Simulation summary

Compound, Symmetry, System, Functional, Remark, Result, expt.
SnGeO₄ (001), "Pmmm, orthorhombic", 9.8 Å thick layer, HSE06, -, computed E_g^dir 2.666 eV, -
Ga₂AlPAs₂ (010), "Imm2, orthorhombic", 7.9 Å thick layer, r²SCAN+D3(BJ), -, electron affinity χ 4.06 eV, -
In₄PAsSb₂, "P-4m2, tetragonal", "neutral indium on the antimony site (InSb), 32-atom supercell, referenced to the pure elements", MS0, doubtful: it includes the strain energy of another functional's geometry, defect formation enthalpy ΔH_f 1.28 eV, -
NiAu7, Fm-3m, "Pt substituting for Au (next to 10 Au and 2 Ni), 1 in 28", HSE06, doubtful, "near-Fermi-level density of states (DOS, window half-width ≈ 0.4 eV) 0.299 states/eV per atom", -
Zr₄C₂NO, "Cmmm, orthorhombic", -, SevenNet-0 (machine-learned potential), -, transverse elastic wave velocity in the polycrystal 3.897 km/s; θ_D from elastic constants 554.4 K, -
CdSnZn₂Te₄ (100), "C2/m, monoclinic", 13.7 Å thick layer, HSE06, -, "near-Fermi-level density of states (DOS, window half-width ≈ 0.2 eV) 0.118 states/eV per atom", -
Cs2TcBr4I2, I4/mmm, "(100) surface, 7.8 Å film", r2SCAN, -, mean nearest-neighbor separation 2.833 Å; z_max − z_min of the slab's atomic positions 7.303 Å; shortest nearest-neighbor distance 2.501 Å, -
VSnPtSe6, Cm, -, r²SCAN+D3(BJ), -, cell length a 19.48 Å; lattice constant b 3.695 Å; unit-cell parameter c 5.612 Å; calculated density 6.893 g/cm^3; mean nearest-neighbor separation 2.537 Å; β (conventional cell) 90.84 degrees, -
Hf3ZrSe3Te5, P3m1, "neutral Se vacancy (site 1 of 3), 48-atom cell", HSE06+D3(BJ), -, "near-Fermi-level density of states (DOS, window half-width ≈ 0.4 eV) 0.184 states/eV per atom", -
BaCaAg2As2, P-3m1, "Zn substituting for Ag, 5.56% Zn", r2SCAN, -, cell length a 4.543 Å; unit-cell parameter c 8.342 Å; mean dopant-site bond length (CN = 3) 2.502 Å; per-atom volume change ΔV/V_0 -0.008 %, -
La₂CuAl₃, "P6₃/mmc, hexagonal", "neutral copper vacancy (VCu), 36-atom supercell, referenced to the pure elements", r2SCAN, -, defect formation enthalpy ΔH_f 1.61 eV, -
Mn₃CuFe₆Al₆, "C2, monoclinic", -, PBEsol, doubtful, average distance between Mn and its 14 nearest neighbours 2.596 Å; average distance between Cu and its 14 nearest neighbours 2.599 Å, -
GeSi₁₅, "R3, rhombohedral", "antimony substituting for silicon (SbSi) (site 5 of 7), 1 in every 30 substituted", r2SCAN, -, substitution energy 0.67 eV, -
Ca₃SnF₂, "Cmcm, orthorhombic", "cadmium substituting for calcium (CdCa) (4-fold site), 1 in every 12 substituted", HSE06, -, computed width of the largest electronic gap close to E_F 0.824 eV; computed gap between the highest occupied and lowest unoccupied levels 0.824 eV, -
Ti₅Rh₃, "Im-3m, cubic", "neutral rhodium vacancy (VRh), 32-atom supercell", r2SCAN, -, mean outward NN displacement Δr around the defect -0.092 Å; maximum atomic displacement in the host lattice 0.094 Å, -
Hf₄PdCu, "P4/mmm, tetragonal", -, MS-PBEl, -, "near-Fermi-level density of states (DOS, window half-width ≈ 0.4 eV) 0.645 states/eV per atom", -
silver aluminum telluride (010), "Pmn2₁, orthorhombic", 8.8 Å thick layer, SevenNet-0 (machine-learned potential), -, surface energy 0.09 J/m2, -
MgY₂Ni₉, "R3m, rhombohedral", -, optB88-vdW, doubtful: it includes the strain energy of another functional's geometry, formation energy from the elements -0.40 eV atom⁻¹, -
B33 HfPt, -, "neutral platinum on the hafnium site (PtHf), 24-atom supercell, Hf-rich conditions", PBEsol, -, defect formation enthalpy ΔH_f 3.97 eV, -
MgCu₂SiS₄, "Pmn2₁, orthorhombic", "manganese substituting for copper (MnCu), 1 in every 8 substituted", PBEsol, -, computed width of the largest electronic gap close to E_F 1.065 eV; computed gap between the highest occupied and lowest unoccupied levels 0.203 eV, "undoped MgCu2SiS4 (Pmn21): band gap = 3.2 eV (powder, UV/Vis/NIR diffuse reflectance)"
Ca5ZnO6, C2/m, "(010) surface, 14.9 Å film", LDA, -, electron affinity χ 1.61 eV, -
Pd₂Au₈Al, "C2/m, monoclinic", -, PBEsol, without LO-TO splitting, maximum zone-center phonon frequency (no LO-TO splitting) 199 cm^-1, -
MgCd₂Ga, "Cmcm, orthorhombic", -, PET-OMat-S (machine-learned potential), doubtful: the cell and its end members may not have kept one structure, excess enthalpy over a mechanical mixture of Cmcm Mg₃Ga and Cmcm Cd₃Ga -38.55 meV/atom, -
NbWSSe₃, "Pmn2₁, orthorhombic", "atomically thin sheet, N = 2 layers", r2SCAN, -, "near-Fermi-level density of states (DOS, window half-width ≈ 0.2 eV) 0.414 states/eV per atom", -
Pd₂SiGeSe₆, "Cm, monoclinic", -, r²SCAN+rVV10, -, average distance between Ge and its 4 nearest neighbours 2.373 Å; average distance between Si and its 4 nearest neighbours 2.299 Å, -
Hf₃ZrAl₂, "P-3m1, trigonal", -, HSE06, -, "near-Fermi-level density of states (DOS, window half-width ≈ 0.4 eV) 0.676 states/eV per atom; polycrystalline shear modulus in the Voigt-Reuss-Hill approximation 65.64 GPa; polycrystalline Young's modulus (Hill) 165.3 GPa; max. Γ phonon freq. (computed cell) 305.1 cm^-1; excess enthalpy over a mechanical mixture of P63/mmc Zr₂Al and P63/mmc Hf₂Al 4.928 meV/atom; Poisson's ratio (Voigt–Reuss–Hill average) 0.259", -
CoCuSn₆, "R-3, rhombohedral", -, r2SCAN, -, "near-Fermi-level density of states (DOS, window half-width ≈ 0.2 eV) 0.537 states/eV per atom", -
Ca₃Co₄Ga₂ (010), "C2/m, monoclinic", 8.2 Å thick layer, PBEsol, -, "near-Fermi-level density of states (DOS, window half-width ≈ 0.2 eV) 0.764 states/eV per atom; spin polarization near the Fermi level -17.05 %; highest spin magnetic moment among all atomic sites 1.018 μ_B", -
SrNi₂Ga₉, "P6/mmm, hexagonal", "indium substituting for gallium (InGa) (2-fold site), 1 in every 18 substituted", PBEsol, doubtful: the cell's symmetry or starting geometry may have kept it from a lower structure, substitution energy 0.71 eV, -
SbSe, "C2/m, monoclinic", "atomically thin sheet, N = 2 layers", r²SCAN+D3(BJ), -, "near-Fermi-level density of states (DOS, window half-width ≈ 0.2 eV) 0.036 states/eV per atom", -
copper selenophosphate, "Pmn2₁, orthorhombic", -, optB86b-vdW, doubtful, computed width of the largest electronic gap close to E_F 0.208 eV, band gap = 1.35 eV (optical band gap)
Sc₃Te₂Se₂, "P-1, triclinic", "yttrium substituting for scandium (YSc) (next to 3 Se and 3 Te), 1 in every 12 substituted", SG4, doubtful: it includes the strain energy of another functional's geometry, substitution energy -0.28 eV, -